Calculated properties

| crystal | space group | system | theory | remark | result | measured |
|---|---|---|---|---|---|---|
| Cs2RbBiH6 | Fm-3m | - | WC | - | directionally averaged hole effective mass (harmonic mean) 1.128 mₑ | - |
| tetragonal ordered Ge0.2Si0.8C | I-4m2, tetragonal | -1.2% strain applied along the [110] axis | GFN1-xTB (tight binding) | doubtful | directionally averaged hole effective mass (harmonic mean) 0.698 mₑ | - |
| LaBiAl2O6 | R32 | - | PBEsol | - | directionally averaged hole effective mass (harmonic mean) 1.680 mₑ | - |
| WZ AsGa | - | (10-10) biaxial strain, ε = -1% | PBE | - | strain energy per atom 2.140 meV per atom; average in-plane normal stress (+ tensile, − compressive) -1.416 GPa | - |
| ordered Sn0.5Ge0.5S | - | ultrathin sheet | PBE0@PBE | - | calculated lowest direct bandgap 2.571 eV | - |
| fcc Au | - | (001) biaxial strain, ε = -0.75% | PBEsol | - | mean atomic volume 17 Å3/atom | unstrained Au (Fm-3m): volume = 16.96 Å³/atom (diffraction) |
| trigonal AlB3N2Sb2 | P3m1, trigonal | - | r2SCAN | - | density of states N(E) averaged over approximately EF ± 0.2 eV 0.177 states/eV per atom | - |
| SnSi7C8 | R3m | - | SevenNet-0+D3(BJ) (machine-learned potential) | - | mean atomic volume 11 Å3/atom | - |
| cubic In3La | Pm-3m, cubic | - | LDA | - | enthalpy of formation -0.5 eV per atom | formation enthalpy = -49.94 kcal/mol, or -0.5414 eV/atom (AuCu3 type, 298 K, DTA) |
| hexagonal CuO | P63mc, hexagonal | - | PET-OMat-S (machine-learned potential) | - | shear modulus (VRH average) 19.86 GPa; Hill-averaged Young's modulus 56.80 GPa; C11 152.2 GPa; C12 119.7 GPa; C13 116.0 GPa; C33 237.8 GPa | CuO (C2/c): shear modulus = 47 GPa (polycrystal, measured elastic data extrapolated to full density), Young's modulus = 125 GPa (polycrystal, measured elastic data extrapolated to full density) |
| orthorhombic F4SrZn | Cmc21, orthorhombic | - | PBEsol | doubtful | directionally averaged hole effective mass (harmonic mean) 2.369 mₑ | - |
| trigonal ordered Sn0.5Si0.5O2 | P321, trigonal | - | PBEsol | - | directionally averaged hole effective mass (harmonic mean) 1.526 mₑ | - |
| tetragonal Co3NiPtSi5 | P4mm, tetragonal | - | PET-OMat-S (machine-learned potential) | - | mean atomic volume 12 Å3/atom | - |
| B2 ClK | - | - | PET-OMAD-S (machine-learned potential) | - | enthalpy of formation -1.9 eV per atom | ClK (Fm-3m): formation enthalpy = -104.3 kcal/mol (298 K) |
| tetragonal O2Sc2Se | I4/mmm, tetragonal | - | rSCAN | - | directionally averaged hole effective mass (harmonic mean) 0.508 mₑ | - |
| hexagonal Pt2Si | P63/mmc, hexagonal | pressure: 16 GPa | rev-vdW-DF2 | - | density of states N(E) averaged over approximately EF ± 0.2 eV 0.451 states/eV per atom | - |
| rock-salt BaSe | - | - | GW (G0W0 from PBE) | - | calculated lowest direct bandgap 3.396 eV | smallest direct gap = 3.66 eV (NaCl structure, 2 K, at X) |
| tetragonal Ba2FeO6Ta | P4/mmm, tetragonal | (001) biaxial strain, ε = +3% | rSCAN | not the ground state | net spin moment 0.5 Bohr magnetons per atom | - |
| hexagonal CaGa2P2 | P63/mmc, hexagonal | pressure: 1 GPa | PBE | - | mean atomic volume 21 Å3/atom | - |
| Rb2CrF6 | Fm-3m | +3% biaxial strain in the (001) plane, other dimensions held | PBEsol | doubtful: the average over energy may be far from the value at the Fermi level itself, and can even change the other way | density of states N(E) averaged over approximately EF ± 0.2 eV 0.835 states/eV per atom | - |
| W3Ta | P2/m | on the lattice of W3Mo | WC | - | density of states N(E) averaged over approximately EF ± 0.2 eV 0.348 states/eV per atom; ⟨vF⟩ 7.873 10⁵ m/s | - |
| trigonal As2Ga2InN | P3m1, trigonal | - | PET-OMAD-S (machine-learned potential) | - | shear modulus (VRH average) 22.40 GPa; Hill-averaged Young's modulus 60.88 GPa; C11 90.08 GPa; C12 64.84 GPa; C13 46.31 GPa; C33 162.1 GPa | - |
| orthorhombic BaN2Si | Cmce, orthorhombic | +2% strain applied along the [010] axis | PBE | - | mean atomic volume 16 Å3/atom | unstrained BaN2Si (Cmce): volume = 15.09 Å³/atom (150 K, diffraction) |
| AgGaSSe | Cc | - | LDA | - | calculated lowest direct bandgap 0.682 eV | AgGaSSe (alloy, I-42d): band gap = 2.33 eV (nanostructure, UV-vis absorption edge extrapolation) |
| orthorhombic HfO4Sn | Cmmm, orthorhombic | (001)-plane biaxial strain: -2.25%, cell clamped out of plane | PBEsol | - | lowest zone-center optical phonon frequency (negative if imaginary) 55.69 cm-1; mean clamped-ion dielectric constant 4.442 | - |
| rhombohedral C2HfSi | R3m, rhombohedral | - | PET-OMAD-S (machine-learned potential) | - | C44 21.78 GPa; isotropic Poisson ratio (VRH) 0.351; longitudinal sound velocity vl (polycrystalline) 5.697 km/s; polycrystalline shear wave velocity 2.726 km/s; ΘD (elastic) 387.8 K | - |
| hexagonal FPSn | P-6m2, hexagonal | - | r2SCAN | - | density of states N(E) averaged over approximately EF ± 0.2 eV 0.247 states/eV per atom; ⟨vF⟩ 9.678 10⁵ m/s | - |
| orthorhombic GaN | Fmm2, orthorhombic | - | LDA | - | calculated band gap 0.8 eV | GaN (hexagonal, P63mc): band gap = 3.44 eV (298 K) |
| tetragonal Ba2Cu3LuO6 | P4/mmm, tetragonal | +2.4% strain applied along the [001] axis | PBE | doubtful | density of states N(E) averaged over approximately EF ± 0.4 eV 0.262 states/eV per atom | - |
| monoclinic H4K2Na2S3Se | Cm, monoclinic | shear strain of +2.25% between the [100] and [010] directions | LDA | - | average electron effective mass 0.32 mₑ | - |
| tetragonal FeNi6Pt | P4/mmm, tetragonal | - | PBEsol | - | cell parameter a 3.550 angstrom; lattice constant c 7.077 angstrom; theoretical density 11.23 g/cm3; average nearest-neighbor distance 2.467 angstrom | - |
| BiGeSbTe4 | - | ultrathin sheet | HSE06@PBE | - | calculated lowest direct bandgap 1.271 eV | - |